AM05 predicts that the HfNb2MoC4(010) surface (C2/m) (film thickness 7.9 Å) has a work function Φ of 3.5 eV.
MACE-MPA-0 (machine-learned potential) gives Ag2CuAl (C2/m) a volume of 16 A^3/atom.
HSE06 predicts that O substituting for F in K2PdF4 (P4/mmm) (1 in 16) has an a of 6.191 angstrom, a c of 3.509 angstrom, an average distance from the dopant atom to the nearest neighboring atom of 1.826 angstrom and an atomic volume change ΔΩ/Ω_0 of 0.612 %.
HSE06 gives FeNi3Ga12 (Amm2) a mean density of states in a window of roughly ±0.4 eV centred on E_F of 0.254 states/eV per atom.
HISS predicts that the SrHN(100) surface (Cmcm) (film thickness 12.9 Å) has a calculated direct band gap of 2.126 eV.
r²SCAN predicts that Nb3WMo8 (Immm) has an a of 4.501 angstrom, a unit-cell parameter b of 9.017 angstrom, a c of 9.571 angstrom, a density ρ of 10.52 g/cm^3, a mean distance to the closest neighbouring atom of 2.732 angstrom and a minimum distance between any two atoms of 2.710 angstrom.
MS-B86bl predicts that U2O2Te (I4/mmm) has a net magnetic moment μ of 1.2 μ_B/atom.
r2SCAN+rVV10 gives Cl_O (site 1 of 2) in Na3Ca2TaO6 (Fddd) (substituted fraction x = 1/12) a substitution energy of 4.1 eV.
PBEsol predicts that NbIr4Al5 (P4/mmm) has a lowest Γ-point phonon frequency excluding acoustic modes (imaginary reported as negative) of 63.60 cm⁻¹.
r2SCAN-L gives S_Br in BaH2O7Br2 (C2/c) (substituted fraction x = 1/4) a total magnetization of the cell of 1 μ_B and a largest local spin magnetic moment μ_spin of 0.221 μ_B.
PBEsol gives the FePd2Zn(110) surface (P4/mmm) (film thickness 3.9 Å) a net magnetic moment μ of 0.8 μ_B/atom.
HISS gives CaLaPd5P2 (P4/mmm) a mean density of states in a window of roughly ±0.4 eV centred on E_F of 0.151 states/eV per atom.
HSE06 gives cubic Cs2NaFeCl6 a largest local spin magnetic moment μ_spin of 4.197 μ_B. Measurements on it find an ordered moment of 3.4 μB (for Fe, 1.5 K, neutron powder diffraction).
PBEsol predicts that neutral Ru_Pd in ZrRuPdGa (I-4m2) (vs. pure elements, 32 atoms/cell) has a defect formation enthalpy ΔH_f of 0.4 eV.
PET-MAD-S 1.6 (machine-learned potential) gives Sr2PtH6 (Cmce) a volume of 12 A^3/atom.
TM gives neutral Ga_i in ordered SrAu2Ga1.5Al0.5 (P-4m2) (periodic cell with 30 atoms) a mean density of states in a window of roughly ±0.4 eV centred on E_F of 0.406 states/eV per atom.